Calculated properties

Task: estimate the r2SCAN+D4 result for Zn$_7$S$_4$Se$_3$ (R3m) (R3m order with 14% unlike pairs).
Answer: calculated minimum vertical band gap 2.017 eV

Task: estimate the PET-MAD-S 1.6+D3(BJ) (machine-learned potential) result for cubic perovskite BaZrO$_3$ (-1.5% biaxial strain in the (001) plane).
Answer: E$_{strain}$ 7.856 meV/atom and average of the two in-plane principal stresses (tension taken as positive) -5.875 GPa

Task: estimate the r²SCAN result for LaScO$_3$ (P3m1).
Answer: average volume per atom 13.9 Å³ per atom
Experimentally, LaScO3 (Pnma) has a volume of 13.31 Å³/atom (diffraction).

Task: estimate the DFT-LDA result for 1T-FeCl2 (P-3m1) (-2% biaxial strain in the (0001) plane).
Answer: mean density of states in a window of roughly ±0.2 eV centred on E$_F$ 0.753 states/eV per atom, mean Fermi velocity ⟨v$_F$⟩ 1.553 10⁵ m/s, spin polarisation in the vicinity of the Fermi level -100 % and largest on-site spin moment 3.465 μ_B
In experiments on unstrained FeCl2 (CdCl2 type, R-3m), the ordered moment is 4.5 μB (for Fe, extrapolated to 0 K).

Q: What does MACE-MPA-0 (machine-learned potential) give for ZrZn2Ga (P4/mmm)?
A: The heat of formation is -0.43 eV atom⁻¹.

Task: estimate the GGA-PBEsol result for PtIrAlAs (Pmn2$_1$) (on the lattice of PtNiAlAs).
Answer: mean density of states in a window of roughly ±0.2 eV centred on E$_F$ 0.266 states/eV per atom

Q: What does GGA-PBE give for CoAu$_3$AgCd$_3$ (P4mm)?
A: The magnetic moment per atom is 0.18 μ_B/atom.

Q: What does MACE-MPA-0 (machine-learned potential) give for TiIr2Al (P4/mmm) (on the lattice of TiCo2Al)?
A: The Hill shear modulus is 151.8 GPa, the E$_{Hill}$ is 406.3 GPa, the C$_{11}$ is 674.7 GPa, the C$_{12}$ is 299.4 GPa, the C$_{13}$ is 356.4 GPa and the C$_{33}$ is 452.7 GPa.

Q: What does GGA-PBEsol give for BaCaHf$_2$O$_6$ (P4/mmm)?
A: The average volume per atom is 13.9 Å³ per atom.

Task: estimate the r2SCAN+D3(BJ) result for Ga$_2$PAs (P3m1) (P3m1 order with 17% unlike pairs).
Answer: energy measured from that of the P3m1 ordering with an unlike-pair fraction of 33% -0.111 meV/atom

Q: What does GGA-PBEsol give for TiNi (P4/nmm) (+2% biaxial strain in the (001) plane)?
A: The out-of-plane strain normal to (001) is -1.823 %.

Q: What does GGA-PBEsol give for CSi$_7$ (Amm2) (-1% uniaxial strain along [010])?
A: The maximum distance from C to its first-shell neighbors is 2.116 Å and the mean strain normal to the load axis is 0.267 %.

Task: estimate the PBE+rVV10L result for HfSTe (P3m1) (remark: doubtful).
Answer: mean density of states in a window of roughly ±0.2 eV centred on E$_F$ 0.210 states/eV per atom

Task: estimate the GGA-PBE result for HfZrSiGeO$_8$ (I-4m2) (-3% uniaxial strain along [110]).
Answer: cell parameter a 6.663 Å, c 6.187 Å, volumetric mass density 6.035 g/cm^3, mean nearest-neighbour distance 1.771 Å, d$_{min}$(O–first shell) 1.648 Å and maximum distance from O to its first-shell neighbors 1.751 Å

Task: estimate the HSEsol result for Ta2NbVO10 (Pm) (+1.5% uniaxial strain along [001]).
Answer: calculated minimum vertical band gap 3.083 eV

Q: What does vdW-DF-cx give for BaSrTi$_2$O$_6$ (P4/mmm) (+1.5% shear strain between [110] and [001]) (remark: doubtful: the result may have an error that comes from the set-up or the analysis)?
A: The conduction-band effective mass is 0.57 m0.

Task: estimate the mBJ result for Ge$_2$CO$_2$ (I-4m2).
Answer: calculated band-gap energy 3.09 eV

Q: What does SCAN give for Sr$_2$HfTiO$_6$ (Pmm2) (+1.5% biaxial strain in the (001) plane)?
A: The conduction-band effective mass is 1.16 m0.

Task: estimate the GGA-PBEsol result for Ge$_2$Si$_3$ (R3m) (+3% biaxial strain in the (0001) plane, other dimensions held) (remark: doubtful).
Answer: conduction-band effective mass 0.13 m0

Q: What does GGA-PBE give for ScInN$_2$ (C2)?
A: The average volume per atom is 12.3 Å³ per atom.

Q: What does GGA-PBE give for Ir$_2$PtCuAl$_4$ (Pm) (+1% uniaxial strain along [100])?
A: The mean density of states in a window of roughly ±0.2 eV centred on E$_F$ is 0.454 states/eV per atom, the E$_{strain}$ is 0.601 meV/atom and the uniaxial normal stress (compression negative) is 1.357 GPa.

Q: What does PET-OMat-S (machine-learned potential) give for InAlSb$_2$ (R3m)?
A: The average volume per atom is 33.3 Å³ per atom.

Task: estimate the GGA-PBEsol result for Pb$_3$Ti$_2$SnO$_9$ (Pm) (+2% biaxial strain in the (001) plane, other dimensions held).
Answer: calculated minimum vertical band gap 2.167 eV

Q: What does r2SCAN+rVV10 give for WMo3Te8 (Imm2) (remark: doubtful)?
A: The conduction-band effective mass is 0.50 m0.

Q: What does GGA-PBE give for In3La (Pm-3m)?
A: The heat of formation is -0.49 eV atom⁻¹.
Experiment gives it a formation enthalpy of -209 kJ/mol, or -0.542 eV/atom (AuCu3 type, 298 K, calorimetry).

Task: estimate the r²SCAN result for TaNb2CN2 (P-6m2).
Answer: mean density of states in a window of roughly ±0.2 eV centred on E$_F$ 0.391 states/eV per atom

Task: estimate the GGA-PBE result for HfSi$_3$C$_4$ (P3m1) (at 1.5 GPa).
Answer: volumetric strain -0.807 %

Task: estimate the MACE-MPA-0 (machine-learned potential) result for AuMnSb (P4/nmm) (remark: without LO-TO splitting).
Answer: top zone-centre optical mode 144 cm⁻¹

Task: estimate the PET-OMAD-S (machine-learned potential) result for GeAl (Cmmm).
Answer: heat of formation 0.15 eV atom⁻¹

Q: What does GGA-PBEsol give for NaTl-type LiIn (remark: doubtful)?
A: The mean density of states in a window of roughly ±0.2 eV centred on E$_F$ is 0.198 states/eV per atom.

Task: estimate the GGA-PBE result for TaNb$_2$Ru$_3$ (P4/mmm) (-3.6% biaxial strain in the (100) plane).
Answer: average volume per atom 15.7 Å³ per atom

Q: What does r2SCAN+D3(BJ) give for SnCl$_4$ (P2/c) (+0.8% biaxial strain in the (001) plane)?
A: The average volume per atom is 26.9 Å³ per atom.